Simulation summary

| Compound | Symmetry | Case | Functional | V/N [Å3/atom] | lab value |
|---|---|---|---|---|---|
| SrLaAl2Si2 | P-3m1 | - | PBEsol | 23 | - |
| CdAlPS | R3m | - | LDA | 22 | - |
| ordered Hf0.5Ti0.5Pd2Al | P-6m2 | - | r2SCAN+SOC | 16 | - |
| BaAgGe3 | Fmm2 | - | optB88-vdW | 25 | - |
| Rh3Ge2 | P-3m1 | - | PBEsol | 15 | - |
| LaInGaAl2 | Cmcm | - | PBEsol | 22 | - |
| ordered MgS0.25Te0.75 | Pmn21 | - | LDA | 29 | - |
| ordered Zr0.25Ti0.75S2 | R-3m | at 1.5 GPa | LDA | 18 | - |
| ordered MgS0.2Te0.8 | I-4m2 | - | r2SCAN | 31 | - |
| MgSnSe2 | P-3m1 | - | LDA | 23 | - |
| Ta2Mo3VC3 | P3m1 | - | PET-OMAD-S (machine-learned potential) | 12 | - |
| AuAgS4 | P2/c | - | PBEsol | 20 | - |
| PdNiGe | P4/nmm | +0.5% uniaxial strain along [001] | LDA | 13 | - |
| Na2NiZnO4 | P2/m | -1.2% uniaxial strain along [100] | r2SCAN | 10 | - |
| hexagonal ZnTe | P63mc | - | WC | 28 | volume 27.59 Å³/atom (diffraction) |
| Co2ZnPb | Immm | - | r2SCAN | 14 | - |